Computed values

Calculations on 21R-carborundum (uniaxially strained by -1% along [1-100]) with EDIP (force field) yield a strain energy of 1.264 meV/atom and a σ (uniaxial, tension positive) of -3.893 GPa.
With DFT-PBEsol, we obtain for Co3 Ni3 Pd1 Zn1 in P4mm (biaxially strained by -0.5% in the (110) plane) a density of states N(E) averaged over approximately EF ± 0.2 eV of 1.199 states/eV per atom, a spin polarization near EF of -73.01 %, a maximum local spin moment of 1.738 μ_B, a strain energy of 0.573 meV/atom and an average in-plane normal stress (+ tensile, − compressive) of -1.245 GPa.
With DFT-PBEsol, we obtain for Hf2 O6 Sn1 Sr1 in P4/mmm a density of 7.865 g/cc and a lattice parameter a of 4.113 angstrom.
Calculations on Nb1 Si4 Ta1 Ti2 in Pmmm (at p = 2.5 GPa) with LAK yield a calculated bandgap of 0.0 eV.
Calculations on gamma-MoC in P-6m2 with DFT-r2SCAN yield a Debye temperature (elastic) of 820.6 K. Experimentally, MoC (phase not stated) has a Debye temperature of 620 K.
Calculations on Ta3VO10 in Pm (at 10 GPa) with r2SCANh yield a calculated Eg^dir of 2.853 eV.
Calculations on Ag1 Ga1 in Cmmm with CHGNet 0.3.0 (machine-learned potential) yield a V/N of 18 Å³/atom. In experiments on Ag1 Ga1 (Pm-3m), the volume is 15.94 Å³/atom (diffraction).
With DFT-PBE, we obtain for a freestanding sheet of divanadium pentoxide (uniaxial Δa/a0 = +3%, with a the shortest lattice vector) a transverse in-plane strain ε_trans of -2.155 %.
Calculations on Hf1 O8 Si1 Zr2 in I-4 with MACE-MPA-0+D3(BJ) (machine-learned potential) yield a bulk modulus B0 of 214 GPa.
With PET-MAD-S 1.6 (machine-learned potential), we obtain for Al2 Ta1 Ti1 in Amm2 (biaxially strained by +2% in the (010) plane) a strain energy of 10.09 meV/atom and an average in-plane normal stress (+ tensile, − compressive) of 4.849 GPa.
Calculations on Al2 Ga1 Sb3 in Imm2 (uniaxially strained by -2% along [010]) with DFT-PBE yield a longest Ga bond length in the first coordination shell of 2.693 angstrom and an average strain perpendicular to the loading direction of 0.469 %.
With DFT-PBE, we obtain for β-K2CO3 in C2/c (remark: doubtful) a direction-averaged hole mass mh (harmonic mean) of 4.404 m0.
With SevenNet-0 (machine-learned potential), we obtain for Ge3 S4 Sn1 in Cmmm a Voigt–Reuss–Hill shear modulus of 27.05 GPa and an E_Hill of 69.86 GPa.
Calculations on double perovskite strontium magnesium tungstate in I4/m with DFT-PBE yield a lattice parameter a of 5.620 angstrom, a length of lattice vector c of 8.046 angstrom, a density of 6.264 g/cc, an average nearest-neighbor distance ⟨dNN⟩ of 2.087 angstrom, a shortest bond length from W to its first coordination sphere of 1.934 angstrom and a longest W bond length in the first coordination shell of 1.936 angstrom. In the lab, it shows a = 5.588 Å (tetragonal perovskite, 298 K).
With DFT-PBE, we obtain for Nb1 O8 Ta1 V2 in C2/m (uniaxially strained by -1.5% along [100]) a magnetization M of 0.3 μ_B/atom.
With DFT-PBE, we obtain for Co6 Ge6 Hf1 in P6/mmm (uniaxially strained by -1.6% along [1-100]) a lattice parameter a of 5.002 angstrom, a length of lattice vector c of 7.807 angstrom, a density of 9.405 g/cc, an average nearest-neighbor distance ⟨dNN⟩ of 2.455 angstrom, a shortest bond length from Co to its first coordination sphere of 2.419 angstrom and a longest Co bond length in the first coordination shell of 2.635 angstrom.
With MACE-MPA-0 (machine-learned potential), we obtain for O2 Sr1 Ti1 in R3m a Voigt–Reuss–Hill shear modulus of 29.87 GPa, an E_Hill of 79.72 GPa, a stiffness matrix element C11 of 138.4 GPa, a stiffness matrix element C12 of 88.81 GPa, a stiffness matrix element C13 of 38.51 GPa and a stiffness matrix element C33 of 125.7 GPa.
Calculations on Ge1 Ni4 Si3 in Pm (strained +0.75% in shear between [100] and [001]) with DFT-PBEsol yield a calculated bandgap of 0.0 eV.
With PET-MAD-S 1.6 (machine-learned potential), we obtain for TiSiC2 in P63mc a lowest optical-branch frequency at the BZ center (negative for an imaginary mode) of 122.4 1/cm.
With PET-OMat-S (machine-learned potential), we obtain for L12 Fe3Ga in Pm-3m (-2.4% uniaxial strain along [001], other dimensions held) a lowest optical-branch frequency at the BZ center (negative for an imaginary mode) of 187.6 1/cm.
Calculations on w-aluminium nitride (uniaxially strained by -0.75% along [11-20]) with GW (G0W0 from PBE) yield a calculated Eg^dir of 5.559 eV. Measurements on unstrained AlN (2H, P63mc) find a band gap of 6.2 eV (300 K).
Calculations on Cd1 Mg1 Te2 in R3m with PBEsol+D3 yield a V/N of 33 Å³/atom.
With DFT (LDA), we obtain for Al1 N2 Sc1 in R-3m a calculated bandgap of 0.4 eV.
With SCAN, we obtain for CoPtAl2 in P4/mmm a magnetization M of 0.2 μ_B/atom.